With r2SCAN+rVV10 with HSE06 band edges, we obtain for C2/m As2Te3(001) on C2/c Bi2Se3O10(100) a VBO (As$_{2}$Te$_{3}$ − Bi$_{2}$Se$_{3}$O$_{10}$) of 4.10 eV and a CBO (As$_{2}$Te$_{3}$ − Bi$_{2}$Se$_{3}$O$_{10}$) of 0.0733 eV.
Calculations on the SrV$_{2}$O$_{6}$(100) [Pnma]/SrS$_{2}$(100) [I4/mcm] heterointerface with r2SCAN+rVV10 with HSE06 band edges yield a VBO (SrV$_{2}$O$_{6}$ − SrS$_{2}$) of -3.51 eV and a CBO (SrV$_{2}$O$_{6}$ − SrS$_{2}$) of -1.68 eV.
With r2SCAN+rVV10 with HSE06 band edges, we obtain for the LaOS(110) [Cmce]/SrZn$_{2}$P$_{2}$(0001) [P$\bar{3}$m1] heterointerface a VBO (LaOS − SrZn$_{2}$P$_{2}$) of -0.203 eV and a CBO (LaOS − SrZn$_{2}$P$_{2}$) of 0.865 eV.
Calculations on a HoTl(100) [Pm$\bar{3}$m]/Y$_{3}$Al$_{5}$O$_{12}$(100) [Ia$\bar{3}$d] junction with r2SCAN+rVV10 (remark: this method failed a lab check: work of separation) yield a work of interfacial separation of 2.33 J m⁻².
Calculations on Fm-3m SnTe(100) on R3m Ga3PO7(11-20) with r2SCAN+rVV10 with HSE06 band edges yield a VBO (SnTe − Ga$_{3}$PO$_{7}$) of 4.46 eV and a CBO (SnTe − Ga$_{3}$PO$_{7}$) of -0.748 eV.
With r2SCAN+rVV10, we obtain for a SrTl(100) [Pm$\bar{3}$m]/TiN(100) [Fm$\bar{3}$m] junction a work of interfacial separation of 0.992 J m⁻², a shortest interatomic distance across the interface of 2.45 Å and a work function of SrTl minus that of TiN of 1.12 eV.
With r2SCAN+rVV10 with HSE06 band edges, we obtain for the HfNI/ZrNCl vdW heterojunction a CBO (HfNI − ZrNCl) of 0.707 eV.
With r2SCAN+rVV10 with HSE06 band edges, we obtain for SrFI on HfSe3 (remark: this method failed a lab check: barrier for holes) a VBO (HfSe$_{3}$ − SrFI) of 1.52 eV.
Calculations on an InP(100) [F$\bar{4}$3m]/LaP(100) [Fm$\bar{3}$m] junction with r2SCAN+rVV10 yield a work of interfacial separation of 1.51 J m⁻², a shortest interatomic distance across the interface of 2.16 Å and an interface dipole Δ of 2.39 eV.
Calculations on the NiO(100) [Fm$\bar{3}$m]/BaCu$_{2}$O$_{2}$(001) [I4$_{1}$/amd] heterointerface with r2SCAN+rVV10 with HSE06 band edges yield a VBO (NiO − BaCu$_{2}$O$_{2}$) of -0.380 eV and a CBO (NiO − BaCu$_{2}$O$_{2}$) of 1.66 eV.
With r2SCAN+rVV10 with HSE06 band edges, we obtain for the Pt(111) [Fm$\bar{3}$m]/TiO$_{2}$(101) [P4$_{2}$/mnm] interface, coincidence cell 2 (remark: this method failed a lab check: a barrier's change between two metals on one substrate) an electron barrier height of 1.07 eV and a hole barrier height of 2.30 eV. As measured, Pt on TiO2 (rutile) has a Schottky barrier for electrons of 0 eV (n-type, in hydrogen atmosphere).
With r2SCAN+rVV10, we obtain for a Cu$_{3}$Al(001) [Pmmn]/AgLaOS(103) [P4/nmm] junction a shortest interatomic distance across the interface of 1.81 Å and an interface dipole Δ of 0.724 eV.
With r2SCAN+rVV10, we obtain for R-3m Sb2Te3(0001) on Fd-3m Si(111), fit 2 a shortest interatomic distance across the interface of 2.58 Å.
Calculations on Pa-3 PtAs2(110) on I-42d CuInTe2(110), fit 2 with r2SCAN+rVV10 yield a work of interfacial separation of 1.19 J m⁻², a shortest interatomic distance across the interface of 2.41 Å and an interface dipole Δ of 0.242 eV.
With r2SCAN+rVV10 with HSE06 band edges, we obtain for the BaZrO$_{3}$(110) [Pm$\bar{3}$m]/MgTiO$_{3}$(10$\bar{1}$4) [R$\bar{3}$] heterointerface a VBO (BaZrO$_{3}$ − MgTiO$_{3}$) of 0.882 eV and a CBO (BaZrO$_{3}$ − MgTiO$_{3}$) of 0.295 eV.
With r²SCAN, we obtain for SrTa$_{2}$Ir$_{2}$ (I4/mmm, #139) a density ρ of 13.01 g cm⁻³, an energy above the convex hull of competing phases of -10 meV atom⁻¹, a cohesion energy of 6.93 eV/atom and a density of states at the Fermi level of 0.56 per eV per atom.
Calculations on a NbO(100) [Pm$\bar{3}$m]/TeO$_{2}$(101) [P4$_{1}$2$_{1}$2] junction with r2SCAN+rVV10 (remark: this method failed a lab check: work of separation) yield a work of interfacial separation of 3.42 J m⁻².
With r²SCAN, we obtain for base-centered orthorhombic (BCO) TiNi a cell volume per atom of 14 Å³ per atom. As measured, TiNi (P21/m) has a volume of 13.73 Å³/atom (diffraction).
With a dielectric-dependent hybrid with spin–orbit coupling, we obtain for the La$_{0.5}$Y$_{0.5}$InO$_{3}$–LaScO$_{3}$ heterointerface, strained to Ba$_{0.5}$Sr$_{0.5}$Zr$_{0.5}$Sn$_{0.5}$O$_{3}$ (001) (remark: this method failed a lab check: barrier for electrons) a CBO (LaScO$_{3}$ − La$_{0.5}$Y$_{0.5}$InO$_{3}$) of 1.31 eV.
With r2SCAN+rVV10 with HSE06 band edges, we obtain for P63/mmc BN(0001) on R-3c GaF3(0001) a VBO (BN − GaF$_{3}$) of 7.15 eV and a CBO (BN − GaF$_{3}$) of 4.91 eV.
With r2SCAN+rVV10, we obtain for a CdS(110) [F$\bar{4}$3m]/Sr$_{2}$Ta$_{2}$O$_{7}$(010) [Cmcm] junction a work of interfacial separation of 0.829 J m⁻², a shortest interatomic distance across the interface of 2.34 Å and an interface dipole Δ of 1.17 eV.
Calculations on a NbIr(101) [P4/mmm]/Nb$_{3}$Au(111) [Pm$\bar{3}$n] junction with r2SCAN+rVV10 yield a work of interfacial separation of 4.21 J m⁻², a shortest interatomic distance across the interface of 2.47 Å and a work function of NbIr minus that of Nb$_{3}$Au of 0.397 eV.
Calculations on an Al(110) [Fm$\bar{3}$m]/InTaO$_{4}$(010) [P2/c] junction, coincidence cell 2 with r2SCAN+rVV10 yield a shortest interatomic distance across the interface of 1.81 Å and an interface dipole Δ of 0.751 eV.
Calculations on Fm-3m Li2O(111) on F-43m InP(111)A, fit 2 with r2SCAN+rVV10 with HSE06 band edges yield a VBO (Li$_{2}$O − InP) of -1.71 eV and a CBO (Li$_{2}$O − InP) of 3.57 eV.
With r2SCAN+rVV10, we obtain for Pm-3m TiIr3(100) on Fm-3m Ag(100) a work of interfacial separation of 3.28 J m⁻², a shortest interatomic distance across the interface of 2.67 Å and a work function of TiIr$_{3}$ minus that of Ag of 0.751 eV.
With r2SCAN+rVV10, we obtain for a ZrN(100) [Fm$\bar{3}$m]/BaNb$_{4}$O$_{6}$(001) [P4/mmm] junction a work of interfacial separation of 1.46 J m⁻², a shortest interatomic distance across the interface of 2.28 Å and a work function of ZrN minus that of BaNb$_{4}$O$_{6}$ of -1.00 eV.
With r2SCAN+rVV10 with HSE06 band edges, we obtain for the Li$_{2}$Te(111) [Fm$\bar{3}$m]/SrSi$_{6}$N$_{8}$(010) [Imm2] heterointerface a VBO (Li$_{2}$Te − SrSi$_{6}$N$_{8}$) of -0.694 eV and a CBO (Li$_{2}$Te − SrSi$_{6}$N$_{8}$) of -2.22 eV.
With r2SCAN+rVV10 with HSE06 band edges, we obtain for the As$_{2}$Te$_{3}$(001) [C2/m]/MoO$_{3}$(100) [Pnma] heterointerface a VBO (As$_{2}$Te$_{3}$ − MoO$_{3}$) of 2.75 eV and a CBO (As$_{2}$Te$_{3}$ − MoO$_{3}$) of 0.211 eV.
With r2SCAN+rVV10, we obtain for a Nb$_{3}$Pt(111) [Pm$\bar{3}$n]/HfO$_{2}$(101) [P4$_{2}$/nmc] junction, coincidence cell 2 (remark: this method failed a lab check: work of separation) a work of interfacial separation of 2.44 J m⁻².
With r2SCAN+rVV10 with HSE06 band edges, we obtain for Tl(0001) bonded to CaF$_{2}$(110) (fluorite structure) an electron barrier height of 3.73 eV.
Calculations on Fm-3m NaBr(110) on Pm-3m KMnF3(110), fit 2 with r2SCAN+rVV10 yield a work of interfacial separation of 0.744 J m⁻², a shortest interatomic distance across the interface of 2.07 Å and an interface dipole Δ of -1.28 eV.
Calculations on sodium in copper with r²SCAN yield a slope of SFE versus solute concentration of -2.79 mJ/m² per at.%, a solute-free stacking fault energy of 51.1 mJ/m² and a volume change per solute atom of 7.10 Å³.